ferroelectric Sn₂P₂S₆ by HSEsol => lattice constant a 6.482 Å, lattice constant b 7.498 Å, lattice constant c 11.402 Å, cell angle β 124.02 degrees [expt.: a = 9.378, b = 7.488, c = 6.513 Å (ferroelectric monoclinic Pn, Pn setting, x-ray diffraction, on the paper's own axes)]
KTP-type TlTiO(PO₄) by DFT (PBE) => electronic permittivity 4.43
1T-CrTe₂ by B3LYP => volume 29 Å³/atom
2H-SnS2 (P-3m1) by DFT (LDA) => bulk modulus 38 GPa [expt.: bulk modulus = 27.9 GPa]